Simulation summary

wolframite-type zinc tungstate, +1.5% axial strain in the [100] direction | DFT (LDA) | energy relative to the unstrained cell 1.185 meV/atom | uniaxial stress, positive in tension 2.382 GPa
Fe3Co4Pt in Cmmm, -1.2% uniaxial strain along [001] | DFT-PBEsol | longest distance from Pt to its first shell of neighbours 2.663 Å | mean transverse strain 0.506 %
InAlSe$_{3}$ in P6$_{3}$/mmc | SevenNet-0 (machine-learned potential) | elastic constant C11 58.61 GPa | elastic constant C12 68.69 GPa | elastic constant C13 43.49 GPa | elastic constant C33 104.1 GPa | elastic constant C44 19.32 GPa
ordered Mg$_{0.5}$Zn$_{0.5}$GeO$_{3}$ in R3 | DFT-HSE06 | calculated smallest direct gap 5.274 eV
CaMnPb in Imm2 | DFT-PBE | lattice constant a 4.742 Å | lattice constant b 23.35 Å | lattice constant c 8.310 Å
Mg6ZnS7 in R-3m | SevenNet-0 (machine-learned potential) | bulk modulus 73 GPa
inverse Heusler Fe$_{2}$NiSi, P = 15 GPa | DFT-PBEsol | magnetic moment 1.0 μB/atom [lab value: Fe2NiSi (inverse Heusler, Hg2CuTi type, F-43m) at ambient pressure: saturation moment per atom 1.025 μB (SQUID magnetometry)]
FeNiSSe in Pmm2 | DFT (LDA) (remark: doubtful: it includes the strain energy of another functional's geometry) | formation energy -0.4 eV/atom
ZnLaScO$_{4}$ in I4mm | DFT-PBEsol | hole mass (harmonic mean over directions) 0.697 m_e
ordered In$_{0.5}$Ga$_{0.5}$N in P3m1 | GW (G₀W₀@PBE) | calculated band gap 0.7 eV [lab value: In0.5Ga0.5N (alloy, wurtzite, P63mc): band gap 1.75 eV (film, 295 K, optical absorption)]
CuAu-I ordered In$_{0.5}$Ga$_{0.5}$As, -0.8% equibiaxial strain in (001) | CHGNet 0.3.0 (machine-learned potential) | lowest optical phonon at the zone centre (negative if imaginary) 53.01 cm⁻¹
Heusler MnPd$_{2}$Sb, +0.8% axial strain in the [001] direction | MACE-MPA-0 (machine-learned potential) | energy relative to the unstrained cell 0.036 meV/atom | uniaxial stress, positive in tension 0.089 GPa
NbCrC in P4/nmm | WC | density of states within about 0.2 eV of the Fermi level 0.565 states/eV per atom
LuLaTe$_{6}$, freestanding sheet, both in-plane lattice constants changed by +1.2% | DFT-PBE (remark: doubtful) | density of states within about 0.2 eV of the Fermi level 0.324 states/eV per atom
Ta4NbVN6 in P-6, at 5 GPa | DFT-r2SCAN | change in volume -1.566 %
ordered Mg$_{0.5}$Zn$_{0.5}$O in P3m1, +0.8% axial strain in the [0001] direction | DFT-PBE | lowest optical phonon at the zone centre (negative if imaginary) 128.6 cm⁻¹ | mean electronic relative permittivity 3.767
tetragonal PbVO$_{3}$, AFM, alternating (110) planes | DFT-r2SCAN (remark: doubtful: it includes the strain energy of another functional's geometry) | energy relative to the ferromagnetic start -19.87 meV per V atom
Na3Sb in Pmm2, at 1 GPa | DFT-r2SCAN | longest distance from Sb to its first shell of neighbours 3.444 Å | change in volume -4.736 %
RbCdSb in P4/nmm, +2.4% biaxial strain in the (001) plane, other dimensions held | rSCAN (remark: doubtful) | energy relative to the unstrained cell 6.453 meV/atom
IrSb3 in Im-3, -0.8% uniaxial strain along [111] | DFT-r2SCAN | volume 25 Å³/atom [lab value: unstrained IrSb3 (Im-3): volume 24.73 Å³/atom (diffraction)]
TiSSe, freestanding sheet | GFN1-xTB (tight binding) (remark: doubtful: the gap is so narrow that the bands may be crossed or inverted) | calculated smallest direct gap 0.131 eV
GeBi$_{2}$STe$_{3}$, freestanding sheet | DFT-HSE06 (remark: doubtful) | electron affinity 4.2 eV
Ti$_{3}$AlC in Pm-3m, P = 6 GPa | DFT-PBEsol | volume 14 Å³/atom
Ag$_{2}$ZnSnH$_{8}$ in P3m1 | DFT-r2SCAN | formation energy 0.5 eV/atom
Ge2C in P3m1, at 2 GPa | DFT-PBEsol | volume 15 Å³/atom
V$_{9}$GaGe$_{2}$ in Pmmm | DFT-PBE | lattice constant a 4.769 Å | lattice constant b 4.773 Å | lattice constant c 14.33 Å
cadmium iodide, freestanding sheet, both in-plane lattice constants changed by +2% | SevenNet-0 (machine-learned potential) | energy relative to the unstrained cell 3.754 meV/atom | mean in-plane stress, positive in tension 0.530 N/m
LuRhCo in Imma | PET-OMat-S (machine-learned potential) | shear modulus (Hill average) 46.87 GPa | Young's modulus (Hill average) 125.7 GPa | Poisson's ratio (Hill average) 0.341 | longitudinal speed of sound in a polycrystal 4.075 km/s | transverse speed of sound in a polycrystal 2.003 km/s | elastic Debye temperature 266.0 K
CsP$_{2}$BiSe$_{6}$ in P2$_{1}$ | DFT-PBE (remark: doubtful) | electron effective mass 1.84 m_e
B$_{6}$AlSb$_{7}$ in R3 | DFT-PBE | calculated band gap 0.8 eV
CuPt-ordered Ga$_{0.5}$Al$_{0.5}$As, -0.75% axial strain in the [0001] direction | DFT-PBEsol (remark: without LO-TO splitting) | highest zone-center phonon 362 cm-1
ZrMoCN in P-3m1 | PET-MAD-S 1.6 (machine-learned potential) | elastic constant C44 171.1 GPa